Calculated properties

- InP3 in R-3m, As substituting for P, 4.17% As: PBE (remark: doubtful) average DOS within approximately ±0.4 eV of the Fermi level 0.144 states/eV per atom
- PbSi5Ge6 in P3m1: LAK average DOS within approximately ±0.4 eV of the Fermi level 0.109 states/eV per atom
- MoS3SeTa in P3m1, neutral vacant Ta site, supercell of 24 atoms: r2SCAN average DOS within approximately ±0.4 eV of the Fermi level 0.191 states/eV per atom
- BiSc2InN4 in P4/mmm: PBE average DOS within approximately ±0.4 eV of the Fermi level 0.141 states/eV per atom
- HfN4Zr3 in Imm2: PBEsol average DOS within approximately ±0.4 eV of the Fermi level 0.256 states/eV per atom
- AlV2Re in Fm-3m: PBEsol average DOS within approximately ±0.4 eV of the Fermi level 1.137 states/eV per atom, highest Γ-point phonon frequency of the simulation cell 363.2 cm-1, energy of mixing ΔE_mix (reference states: AlRe3 and AlV3, both in space group Fm-3m) -144.9 meV per atom
- IrO4Rh in Pmn2_1, N atom occupying an O lattice site (next to 3 Rh), x_N = 6.25%: PBE average DOS within approximately ±0.4 eV of the Fermi level 0.476 states/eV per atom
- C3NNb4 in Pm-3m: WC average DOS within approximately ±0.4 eV of the Fermi level 0.390 states/eV per atom
- LiMg2Pt in R-3m, ε_biaxial = +2%, strain plane (111): r2SCAN average DOS within approximately ±0.4 eV of the Fermi level 0.337 states/eV per atom
- RhTe2 in Pa-3, As substituting for Te, 1 in 16: AM05 average DOS within approximately ±0.4 eV of the Fermi level 0.607 states/eV per atom
- Co6Fe4NiPt in Fmm2: r2SCAN average DOS within approximately ±0.4 eV of the Fermi level 0.812 states/eV per atom, spin polarisation in the vicinity of the Fermi level -68.30 %, highest spin magnetic moment among all atomic sites 2.914 μB
- V2TaNbO8 in Pmm2: LDA average DOS within approximately ±0.4 eV of the Fermi level 0.389 states/eV per atom, spin polarisation in the vicinity of the Fermi level 51.89 %, highest spin magnetic moment among all atomic sites 1.480 μB
- C2SiTa in P6_3mc, N atom occupying a C lattice site (next to 4 Si), x_N = 4.17%: PBE average DOS within approximately ±0.4 eV of the Fermi level 0.281 states/eV per atom
- MgSnSb2 in R3m: PBEsol average DOS within approximately ±0.4 eV of the Fermi level 0.221 states/eV per atom
- Al3CuPt in P3m1, Ni atom occupying a Cu lattice site, 1-in-6 replacement: r2SCAN average DOS within approximately ±0.4 eV of the Fermi level 0.181 states/eV per atom
- S5SeTi6 in P-6m2, Te atom occupying a S lattice site (site 2 of 3), x_Te = 20%: PBE (remark: doubtful: the average over energy may be far from the value at the Fermi level itself, and can even change the other way) average DOS within approximately ±0.4 eV of the Fermi level 0.703 states/eV per atom
- TiTa2N3 in I4/mmm, neutral N vacancy (next to 5 Ta and 1 Ti), 30-atom cell: PBEsol average DOS within approximately ±0.4 eV of the Fermi level 0.383 states/eV per atom
- NaLiGa8 in C2/m, neutral Ga vacancy (site 4 of 4), 30-atom cell: PBEsol average DOS within approximately ±0.4 eV of the Fermi level 0.288 states/eV per atom
- Al2Cu in P-3m1, Zn atom occupying an Al lattice site, x_Zn = 25%: PBEsol average DOS within approximately ±0.4 eV of the Fermi level 0.311 states/eV per atom
- CoNiCu in P3m1, Li substituting for Cu, 25% Li: PW91 average DOS within approximately ±0.4 eV of the Fermi level 1.044 states/eV per atom, spin polarisation in the vicinity of the Fermi level -61.29 %, total spin moment per cell 8.165 μB, highest spin magnetic moment among all atomic sites 1.597 μB
- AuHf2 in I4/mmm, Ti atom occupying a Hf lattice site, -0.75% biaxial strain in the (001) plane, 1/18 doping: AM05 average DOS within approximately ±0.4 eV of the Fermi level 0.498 states/eV per atom
- C3N3Ta2W4 in Cm: WC average DOS within approximately ±0.4 eV of the Fermi level 0.179 states/eV per atom
- CHfN4Zr4 in C2/m, neutral vacant N site (next to 3 Hf and 3 Zr), supercell of 30 atoms: PBE average DOS within approximately ±0.4 eV of the Fermi level 0.296 states/eV per atom
- Hf2O9Sr3Ta in P4/mmm, N atom occupying an O lattice site (site 2 of 4), 1-in-18 replacement: r2SCAN average DOS within approximately ±0.4 eV of the Fermi level 0.109 states/eV per atom
- Co in Fm-3m: RPBE average DOS within approximately ±0.4 eV of the Fermi level 1.126 states/eV per atom, spin polarisation in the vicinity of the Fermi level -70.08 %, highest spin magnetic moment among all atomic sites 1.682 μB [expt.: Co (cubic close-packed (fcc), nanocrystalline, Fm-3m): ordered moment 1.8 μB (film, 21.6 nm, for Co, 300 K, SQUID magnetometry)]
- LaPd2Ge2 in I4/mmm, neutral La-on-Pd antisite, 25-atom cell: PBE average DOS within approximately ±0.4 eV of the Fermi level 0.476 states/eV per atom
- ISi2Y3 in P-3m1: PBEsol average DOS within approximately ±0.4 eV of the Fermi level 0.336 states/eV per atom
- CuO2Sn in P4mm, Mg atom occupying a Cu lattice site, 1-in-8 replacement: PBE+D3(BJ) (remark: doubtful) average DOS within approximately ±0.4 eV of the Fermi level 0.339 states/eV per atom
- LiFeP in P4/nmm, neutral P vacancy, 24-atom cell: LDA average DOS within approximately ±0.4 eV of the Fermi level 0.581 states/eV per atom, spin polarisation in the vicinity of the Fermi level -30.41 %, total spin moment per cell 5.333 μB, highest spin magnetic moment among all atomic sites 1.401 μB
- PtCu in P3m1: r2SCAN average DOS within approximately ±0.4 eV of the Fermi level 0.546 states/eV per atom
- TaMoS2Se2 in P-6m2, neutral Mo vacancy, 24-atom cell: optB88-vdW average DOS within approximately ±0.4 eV of the Fermi level 0.691 states/eV per atom
- YNb5VSn6 in Cmm2: PBEsol average DOS within approximately ±0.4 eV of the Fermi level 0.483 states/eV per atom